Computed values

DFT (PBE) gives L10 NiCu (-2.4% biaxial strain parallel to (001), zero out-of-plane strain) a mean Fermi velocity of 3.200 10⁵ m/s.
DFT (PBE) gives hexagonal La2O2S (P-3m1) (+1.5% biaxial strain in the (0001) plane) a lowest optical phonon at the zone centre (negative if imaginary) of 98.20 cm⁻¹ and a mean electronic relative permittivity of 5.200. Experiment gives unstrained La2O2S (P-3m1) an electronic permittivity of 4.67.
PET-OMat-S+D3(BJ) (machine-learned potential) predicts that MgZnTe2 (P3m1) has a lowest optical phonon at the zone centre (negative if imaginary) of 32.19 cm⁻¹.
DFT (PBE) gives Ge4S3Se5 (C2) (+2% (001) biaxial strain) a volume of 29 Å³/atom.
PET-MAD-S 1.6 (machine-learned potential) gives SiGe5 (I-4m2) an energy of formation of 0.0 eV/atom.
PET-OMat-S (machine-learned potential) gives Ru6CoNiSi4 (Pm) (remark: without LO-TO splitting) a top optical phonon of 390 cm-1.
PBE0@PBE gives GaAl2N3 (Cmc21) (sheared by +3% between the [010] and [100] axes) a theoretical band gap of 5.4 eV. Experiment gives GaAl2N3 (alloy, P63mc) a band gap of 4.87 eV (film, optical transmittance and reflectance).
DFT (PBE) gives Au5Sb (R32) an energy of formation of 0.1 eV/atom.
PW91 gives Mn3Co3AsP2 (P-62m) (+6.75% shear strain between [1-100] and [11-20]) a net moment of 1.0 μB/atom.
SevenNet-l3i5 (machine-learned potential) gives Sn2ZrTiO6 (P4/mmm) a shear modulus (Hill average) of 72.44 GPa, a Young's modulus (Hill average) of 189.2 GPa, an elastic constant C11 of 260.3 GPa, an elastic constant C12 of 137.6 GPa, an elastic constant C13 of 95.73 GPa and an elastic constant C33 of 282.3 GPa.
DFT (PBEsol) predicts that AgCuAuSn (F-43m) has a density of 11.82 g/cm³, a mean distance to the nearest neighbour of 2.811 Å, a lattice constant a of 6.493 Å and a mean distance from the Au site to its 8 nearest neighbours of 2.811 Å.
DFT (PBE) gives ErFe4Ge2 (Pnnm) a volume of 15 Å³/atom.
DFT-LDA predicts that SnSi4C5 (R3m) has a volume of 11 Å³/atom.
SevenNet-l3i5 (machine-learned potential) predicts that Sr3MgNb2O9 (strontium magnesium niobate) (P-3m1) (+0.5% [11-20] uniaxial strain) has an energy relative to the unstrained cell of 0.183 meV/atom and a uniaxial stress, positive in tension of 0.882 GPa.
r2SCAN meta-GGA gives KLaHfTiO6 (F-43m) (at 3 GPa) a volume of 13 Å³/atom.
DFT (PBEsol) gives Ni3O4 (Fd-3m) (remark: not the ground state; doubtful) a density of states within about 0.4 eV of the Fermi level of 0.639 states/eV per atom.
DFT (PBE) gives Al3NPAs (P3m1) an energy of formation of -0.5 eV/atom.
BLYP+D3 predicts that CdHgCl4 (C2/m) has a mean electron mass of 0.40 m_e.
PET-OMat-S (machine-learned potential) predicts that ScBiFe2O6 (R3) (at 3 GPa) has a volume of 12 Å³/atom.
DFT (PBEsol) predicts that B8N7P (Pm) (+1.6% [010] uniaxial strain) has a longest distance from P to its first shell of neighbours of 1.844 Å and a mean transverse strain of -0.196 %.
DFT (PBE) gives Pb2HfZrO6 (P4/mmm) (at the lattice parameters of Pb2TiZrO6) a theoretical band gap of 2.4 eV.
DFT (PBEsol) predicts that Co2GeS2Se (P21) has an energy of formation of -0.5 eV/atom.
PET-OMAD-S (machine-learned potential) predicts that CaZn2NSb (Pmmm) has an energy of formation of -0.3 eV/atom.
DFT-LDA predicts that Cd2MgS3 (P3m1) has a theoretical band gap of 1.4 eV.